DFT results

Sc3IrGa2Al3 in P-62m by AM05 -> volume 17.3 Å³ per atom
WMo2S2Se4 in Cm by rVV10 -> computed band gap 0.86 eV
AgAuBi2O4 in C2/m by r2SCAN -> static dielectric constant 23.4
C15 TiCo2 in Fd-3m, +2% biaxial strain in the (110) plane by PBEsol (remark: without LO-TO splitting) -> highest zone-center phonon 376 cm⁻¹
Fe2SiGe in P4/mmm by r2SCAN -> formation energy 0.07 eV per atom
Ba2SrLa3Ca6 in I4mm by WC -> density of states within about 0.4 eV of the Fermi level 1.558 states/eV per atom
Mo2Ru3Ag2Rh in Amm2, on the lattice of Mo2Ru3Ir2Rh by HSE06 -> density of states within about 0.2 eV of the Fermi level 0.481 states/eV per atom
Sr2BaIn in P4mm by SevenNet-0 (machine-learned potential) -> formation energy -0.27 eV per atom
InGaAl2N4 in I-4, +1.5% biaxial strain in the (001) plane by optB86b-vdW -> computed smallest direct gap 2.006 eV
2H-WSe2 in P63/mmc, -2% uniaxial strain along [0001] by rev-vdW-DF2 (remark: without LO-TO splitting) -> highest zone-center phonon 301 cm⁻¹; vs observed: unstrained WSe2 (P63/mmc): highest zone-centre phonon = 310 cm⁻¹ (resonant Raman scattering)
W2Ta2S7Se in P3m1 by rVV10 -> lowest optical phonon at the zone centre (negative if imaginary) 13.67 cm⁻¹
chalcopyrite ZnSnAs2 in I-42d, +0.5% biaxial strain in the (001) plane by HSE06 -> volume 25.6 Å³ per atom; vs observed: unstrained ZnSnAs2 (I-42d): volume = 25.04 Å³/atom (diffraction)
NiSn in P63/mmc by HSEsol (remark: without LO-TO splitting) -> highest zone-center phonon 275 cm⁻¹
wolframite-type ScNbO4 in P2/c, on the lattice of InNbO4 by ωB97X -> computed smallest direct gap 10.16 eV; vs observed: unstrained ScNbO4 (monoclinic wolframite-type, P2/c): band gap = 4.8 eV (powder, UV-vis diffuse reflectance)
cubic rubidium hexaiodotellurate by PBEsol -> formation energy -0.98 eV per atom
AuAg2Sn in P4/mmm by N12 -> formation energy -0.11 eV per atom
Y2Ir2Li in Immm by PBEsol (remark: without LO-TO splitting) -> highest zone-center phonon 465 cm⁻¹
MoTiCN in P2/m by r2SCAN -> density of states within about 0.2 eV of the Fermi level 0.446 states/eV per atom
O1-nickel dioxide by LDA (remark: doubtful: it relaxed to a cell whose proportions differ from the given one's by over 8%) -> lowest optical phonon at the zone centre (negative if imaginary) 519.3 cm⁻¹
ScAgZnAl in F-43m by LDA -> mean Fermi velocity 7.966 10⁵ m/s, shear modulus (Hill average) 40.50 GPa, Young's modulus (Hill average) 108.3 GPa, elastic constant C11 136.3 GPa, elastic constant C12 98.26 GPa, elastic constant C44 66.73 GPa
Ta3AlC2 MAX phase, +1.5% uniaxial strain along [0001] by r2SCAN+SOC -> volume 13.3 Å³ per atom; vs observed: unstrained Ta3AlC2 (P63/mmc): volume = 13.32 Å³/atom (293 K, diffraction)
Cu2SiS3 in Cmc21, -2% uniaxial strain along [100] by PBEsol -> lowest optical phonon at the zone centre (negative if imaginary) 68.58 cm⁻¹, mean electronic relative permittivity 9.178, long-wavelength refractive index (mean over directions) 3.030
Al2Cu3Ge in R-3m by PET-OMat-S (machine-learned potential) -> volume 14.3 Å³ per atom
Ti2Ag in I4/mmm, +2% uniaxial strain along [100], other dimensions held by EAM (force field) -> lowest optical phonon at the zone centre (negative if imaginary) 106.5 cm⁻¹
Cs2CaClI3 in Immm by PBEsol -> mean electronic relative permittivity 3.170, long-wavelength refractive index (mean over directions) 1.780
InGaTe3 in Cmc21 by r2SCAN+rVV10 -> volume 32.2 Å³ per atom
BaN6 (barium azide) in Fddd by B3LYP+SOC -> volume 18.2 Å³ per atom
Ca3Hf2ZrBi6 in C2/m by HSE06 -> computed band gap 0.00 eV
Sc2PO in R-3m by HSE06 -> bulk modulus 131 GPa
Y3Al4Ge2 in P-62m by SevenNet-l3i5 (machine-learned potential) -> shear modulus (Hill average) 29.13 GPa, Young's modulus (Hill average) 77.48 GPa, elastic constant C11 102.2 GPa, elastic constant C12 55.81 GPa, elastic constant C13 60.21 GPa, elastic constant C33 132.4 GPa
Cu2ZnCdV2O8 in C2/m, +3% biaxial strain in the (001) plane by PBEsol -> lowest optical phonon at the zone centre (negative if imaginary) 30.55 cm⁻¹, mean electronic relative permittivity 6.375, long-wavelength refractive index (mean over directions) 2.525
HfCuGa2 in P4/mmm by LDA -> computed band gap 0.00 eV